Computed values

CrCsO6S [P312, trigonal] by r2SCAN → maximum atom-resolved spin moment 1.215 μB
Ba3FeO9Sn2 [P-3m1, trigonal], under uniaxial strain of +1.6% in the [11-20] direction by HSE06 → maximum atom-resolved spin moment 3.824 μB
CrPb4S2Te3 [I4mm, tetragonal] by HSE06 → maximum atom-resolved spin moment 3.799 μB
Na2NiO4Sn [P2/m, monoclinic], up-up-down spin configuration by PBEsol+U → maximum atom-resolved spin moment 1.678 μB, ΔE with respect to the FM-start solution -3.029 meV per Ni atom
ScVTa2O8 [P2] by LAK → maximum atom-resolved spin moment 1.838 μB
BaIrO6Pt [P312, trigonal], (0001) in-plane biaxial strain of -0.5% by r2SCAN+SOC → maximum atom-resolved spin moment 1.179 μB, highest atom-resolved orbital moment mL in absolute value 0.038 μB
KO6VW [Ima2, orthorhombic] by r2SCAN → maximum atom-resolved spin moment 0.000 μB
CoCuMg2O6 [R3, rhombohedral], constrained to the Mg2IrCuO6 lattice by HSE06 (remark: doubtful) → maximum atom-resolved spin moment 1.034 μB
Mo3O8Ta [R-3, rhombohedral] by PBEsol (remark: doubtful: the result may have an error that comes from the set-up or the analysis) → maximum atom-resolved spin moment 1.388 μB
FeO3Sc [P4mm, tetragonal] by r2SCAN+rVV10 → maximum atom-resolved spin moment 3.923 μB, median energy of optical transitions 5.906 eV; vs experimental value: FeO3Sc (R3c): ordered moment = 3.71 μB (for Fe, roughly, at 5 K)
CdCsF6NiRb [F-43m, cubic], in the ferromagnetic phase by LDA → maximum atom-resolved spin moment 1.652 μB
BaCrS2 [P4/nmm, tetragonal], (001) in-plane biaxial strain of -1.5% by HSE06 → maximum atom-resolved spin moment 3.543 μB
Cr2O3 [Immm, orthorhombic], up-up-down spin configuration by r2SCAN → maximum atom-resolved spin moment 2.400 μB, E − E(FM start) -28.83 meV per Cr atom; vs experimental value: Cr2O3 (corundum, R-3c): ordered moment = 2.8 μB (for Cr, neutron diffraction)
KNaPuCl6 [Cm], +3% biaxial strain in the (001) plane, other dimensions held by BEEF-vdW → maximum atom-resolved spin moment 4.330 μB
Na3CrH6 [C2/m] by HSE06 → maximum atom-resolved spin moment 2.988 μB, median energy of optical transitions 7.772 eV
O'3-NaNiO2, (001)-plane biaxial strain: +1.5%, cell clamped out of plane by r2SCAN → maximum atom-resolved spin moment 0.863 μB, energy difference ΔE with respect to the unstrained lattice 4.485 meV/atom, ⟨σ∥⟩ (tension positive) 4.972 GPa; vs experimental value: unstrained NaNiO2 (monoclinic Jahn-Teller distorted layered structure, C2/m): ordered moment = 1 μB (powder, for Ni, neutron diffraction)
α-O, initial symmetry C2/m by rVV10 → maximum atom-resolved spin moment 0.645 μB
Pt4RuTa [F-43m, cubic] by r2SCAN → maximum atom-resolved spin moment 1.762 μB, ν (Hill average) 0.309, speed of sound (longitudinal, polycrystalline) 4.703 km/s, polycrystalline shear wave velocity 2.471 km/s, Debye temperature from elastic constants 325.6 K
BaCo4O8Sr [P-3, trigonal], under uniaxial strain of -3% in the [0001] direction by r2SCAN → maximum atom-resolved spin moment 2.561 μB
MnO [Cm, monoclinic], under 6 GPa by PBEsol → maximum atom-resolved spin moment 3.916 μB; vs experimental value: MnO (phase not stated) at ambient pressure: ordered moment = 4.58 μB (for Mn, type-II antiferromagnetic phase)
C6H18Cr2N12 [R-3, rhombohedral] by TASK → maximum atom-resolved spin moment 3.186 μB
C10H10FeN4O10 [P-1], at 3 GPa by r2SCAN+rVV10 → maximum atom-resolved spin moment 3.552 μB
CoPt3 [P4/nmm, tetragonal] by PBEsol (remark: doubtful) → maximum atom-resolved spin moment 1.808 μB; vs experimental value: CoPt3 (Cu3Au type, Pm-3m): ordered moment = 1.64 μB (for Co, atomically ordered)
In2MnS2Se2 [C2, monoclinic], up-up-down spin configuration by LDA+U → maximum atom-resolved spin moment 4.212 μB, energy relative to the solution from a ferromagnetic initial guess -3.664 meV per Mn atom